[r2SCAN+D4] RbOs2O6 (space group Fd-3m): spin magnetic moment μ_S on the osmium atom = 0.65 μB
[SCAN] orthorhombic perovskite NaO₃Os: spin magnetic moment μ_S on the osmium atom = 1.03 μB; vs measured: ordered moment 1 μB (perovskite, for Os)
[BEEF-vdW] hexagonal Laves phase LaOs₂: spin magnetic moment μ_S on the osmium atom = 0.00 μB
[revPBE] C14 YOs2 (space group P63/mmc): spin magnetic moment μ_S on the osmium atom = 0.00 μB